Calculated properties

Task: estimate the DFT (r2SCAN) result for Fe2CoPt6Ni3 (C2/m).
Answer: volume 13.5 Å³/atom

Task: estimate the DFT-PBEsol result for LiGaSeS (I212121) ((001) in-plane biaxial strain of -0.75%) (remark: without LO-TO splitting).
Answer: highest optical phonon frequency at Γ 381 1/cm

Q: What does GAM give for Al6P3AsSb2 (P3m1) (remark: doubtful)?
A: The CBM effective mass is 0.23 m0.

Task: estimate the DFT (r2SCAN) result for KCuTe (Cmcm).
Answer: lowest optical phonon frequency at Γ (imaginary shown as negative) 20.62 1/cm, mean high-frequency relative permittivity 3.818 and zero-frequency electronic refractive index (directional average) 1.954

Task: estimate the DFT (r2SCAN) result for In5P2As2Sb (I-4m2).
Answer: volume 28.6 Å³/atom

Measurements on unstrained WSe2 (2H, P63/mmc) find a band gap of 1.2 eV.
Q: What does DD-RSH-CAM give for 2H-WSe2 (P63/mmc) (-2% uniaxial strain along [0001])?
A: The calculated energy band gap is 1.33 eV.

Q: What does hybrid DFT (HSE06) give for CuSnF6 (P-1) (-4.5% uniaxial strain along [010])?
A: The calculated energy band gap is 4.34 eV.

Task: estimate the DFT-PBEsol result for CaYPt2 (Amm2).
Answer: N(E) within ~0.2 eV of E_F 0.443 states/eV per atom, mean Fermi velocity ⟨v_F⟩ 5.161 10⁵ m/s, Hill shear modulus 33.00 GPa, modulus of elasticity (Hill average) 88.17 GPa, direction-averaged Drude plasma frequency 4.212 eV and ⟨ρλ⟩ (orientational average) 17.01 10⁻¹⁶ Ω m²

Q: What does r2SCAN-L give for Hf2Nb5VS12 (P1)?
A: The calculated energy band gap is 0.66 eV.

Q: What does DFT (r2SCAN) give for ordered Sr0.5Ca0.5MoO4 (I-4)?
A: The hole conductivity effective mass (directional harmonic mean) is 2.340 m0, the Hill shear modulus is 37.80 GPa, the modulus of elasticity (Hill average) is 97.72 GPa, the Γ-point frequency of the computational cell's topmost phonon branch is 896.9 1/cm, the formation energy referenced to the I41/a phases of CaMoO4 and SrMoO4 is 7.853 meV atom⁻¹ and the ν (Hill average) is 0.293.

Q: What does PET-OMAD-S (machine-learned potential) give for NaAgTe (P4/nmm)?
A: The single-crystal elastic constant C44 is 10.53 GPa, the ν (Hill average) is 0.324, the isotropic aggregate V_P is 2.815 km/s, the transverse sound velocity v_t of the polycrystalline aggregate is 1.435 km/s and the Debye temperature from elastic constants is 164.0 K.

Task: estimate the DFT-PBEsol result for SbRuO3 (R3c).
Answer: single-crystal elastic constant C33 179.3 GPa, single-crystal elastic constant C44 101.6 GPa, Γ-point frequency of the computational cell's topmost phonon branch 581.7 1/cm, ν (Hill average) 0.324, isotropic aggregate V_P 5.610 km/s and transverse sound velocity v_t of the polycrystalline aggregate 2.860 km/s

Task: estimate the DFT (r2SCAN) result for CdZn3Se3Te (Cm).
Answer: CBM effective mass 0.12 m0

Task: estimate the MS-PBEl result for Ag4SnSb (P4/mmm).
Answer: N(E) within ~0.2 eV of E_F 0.343 states/eV per atom

Task: estimate the DD-RSH-CAM result for Rb3ClBr2 (Immm).
Answer: calculated energy band gap 7.87 eV

Task: estimate the DFT (r2SCAN) result for CsKRbBiF6 (R3).
Answer: static dielectric constant ε_0 7.4